First-principles data

formula, symmetry, case, lab value, theory, result
Cs2NiSb2, Immm, -, -, DFT (r2SCAN), theoretical density 4.88 g/cc; decomposition energy ΔEd (compound minus competing phases) 93 meV/atom; crystal binding energy relative to isolated atoms 2.62 eV/atom; electronic DOS g(EF) 0.30 per eV per atom
orthorhombic PaPd2Ga, Pnma, -, -, DFT (r2SCAN), E_f -0.65 eV/atom
perovskite LiNiH3, -, -, -, DFT (r2SCAN), partial charge on hydrogen from Bader analysis -0.38 e
cubic Cs2MgGe4, F-43m, "temperature: 300, doping: 20", -, a constant relaxation time in r2SCAN with spin-orbit coupling, "n-type Seebeck coefficient S (CRTA, n = 10²⁰ cm⁻³, T = 300 K) -91 μV K⁻¹; p-type Seebeck coefficient S (CRTA, p = 10²⁰ cm⁻³, T = 300 K) 375 μV K⁻¹"
hexagonal NaLaZn2Sn2, P6_3/mmc, -, -, DFT (r2SCAN), theoretical density 6.14 g/cc; decomposition energy ΔEd (compound minus competing phases) 45 meV/atom; crystal binding energy relative to isolated atoms 2.86 eV/atom; electronic DOS g(EF) 0.28 per eV per atom
tetragonal CuAc2O4, I4/mmm, "double counting: following, kelvin: 600", -, PBEsol+DMFT at 600 K, proportion of states on the magnetic ions at that gap's poorer edge 61 %
trigonal CoMnS2, P3m1, -, -, r2SCAN+rVV10, largest atomic magnetic moment 4.02 μB; volume magnetization μ0M 0.00 T; FM stabilisation energy against the most favourable competing order -217 meV per magnetic atom
tetragonal Ba2MnNbO6, I4/mmm, -, -, DFT (r2SCAN), volume 13.4 Å^3/atom
Mn2Al, P6/mmm, -, -, DFT (PBE), volume 13.0 Å^3/atom
rhombohedral Ca3Pt7B2, R-3m, -, -, DFT (PBE), theoretical density 12.38 g/cc; decomposition energy ΔEd (compound minus competing phases) -71 meV/atom; crystal binding energy relative to isolated atoms 5.59 eV/atom; electronic DOS g(EF) 0.20 per eV per atom
La3YTe6, R-3c, -, -, hybrid DFT (HSE06), calculated minimum direct energy gap 1.51 eV
tetragonal BaMo3O3N2, P-4m2, compare: mixture, -, RPBE, V0 (RPBE) 12.87 Å^3/atom; RPBE formation energy -1.303 eV/atom; maximum atomic moment m_max at the RPBE level 0.41 μB
Bi2O3, P21/m, -, "Bi2O3 (monoclinic alpha (JCPDS 71-2274), P21/c): band gap 2.79 eV (powder, UV-vis diffuse reflectance)", r2SCAN+rVV10, calculated band gap 2.16 eV
V2O2N, C2/m, -, -, DFT (r2SCAN), theoretical density 4.56 g/cc; decomposition energy ΔEd (compound minus competing phases) 154 meV/atom; crystal binding energy relative to isolated atoms 5.95 eV/atom; electronic DOS g(EF) 0.56 per eV per atom
Ta2MnB2, P4/mbm, -, -, DFT (PBE), volume 11.3 Å^3/atom
Sr4CoO5, Pmmm, -, -, DFT (r2SCAN), largest atomic magnetic moment 2.33 μB; volume magnetization μ0M 0.00 T; FM stabilisation energy against the most favourable competing order -23 meV per magnetic atom
cubic BeCo2O4, Fd-3m, -, -, r2SCAN+U, theoretical density 5.60 g/cc; decomposition energy ΔEd (compound minus competing phases) 14 meV/atom
hexagonal DyAlO3, P6_3cm, -, "DyAlO3 (perovskite, Pnma): density 7.702 g/cm³ (from unit-cell volume)", r2SCAN+rVV10, theoretical density 6.82 g/cc; decomposition energy ΔEd (compound minus competing phases) 122 meV/atom
tetragonal KMnCrTe2, I-4m2, -, -, DFT (r2SCAN), E_f -0.75 eV/atom
alpha-GeTe, R3m, -, "shear modulus 20 GPa (resonant ultrasound spectroscopy at room temperature), Young's modulus 50.9 GPa (resonant ultrasound spectroscopy at room temperature)", DFT (r2SCAN), modulus of elasticity in shear 24 GPa; modulus of elasticity in tension 57 GPa
monoclinic K2Bi2MnTe5, Cm, -, -, DFT (r2SCAN), largest atomic magnetic moment 4.46 μB; volume magnetization μ0M 0.00 T; FM stabilisation energy against the most favourable competing order -54.5 meV per magnetic atom
orthorhombic NaHfI5, Cmmm, -, -, DFT (r2SCAN), volume 51.9 Å^3/atom
beta-Li3N, P6_3/mmc, -, Li3N (P6/mmm): volume 11.36 Å³/atom (diffraction), r2SCAN+rVV10, volume 8.4 Å^3/atom
hexagonal InAlS3, P6_1, -, -, HSEsol, volume 23.1 Å^3/atom
tetragonal Ba5O2S3, I4/mmm, -, -, r2SCAN+rVV10, valence-band-edge weight projected onto oxygen p orbitals 88 %
tetragonal Ta2WTe, P4/nmm, -, -, DFT (PBE), calculated band gap 0.00 eV
orthorhombic TlOBr, Pmmn, -, -, r2SCAN+rVV10, volume 22.9 Å^3/atom
orthorhombic Na3LuSb2, Ibam, -, -, DFT (r2SCAN), calculated band gap 1.12 eV
cotunnite HfO2, -, -, "HfO2 (phase not stated): density 10.2 g/cm³, cohesive energy 7.98 eV per atom (atomization enthalpy at 298 K, from measured heats, thermochemical cycle)", DFT (r2SCAN), theoretical density 11.76 g/cc; decomposition energy ΔEd (compound minus competing phases) 116 meV/atom; crystal binding energy relative to isolated atoms 7.70 eV/atom
rhombohedral CoCl2, R-3m, -, -, DFT (PBE), net magnetization 0.00 μB/atom
orthorhombic TaMoNi6, Pmm2, -, -, DFT (r2SCAN), net magnetization 0.00 μB/atom
hexagonal LiYb2AlSn2, P-6m2, -, -, DFT (r2SCAN), E_f -0.56 eV/atom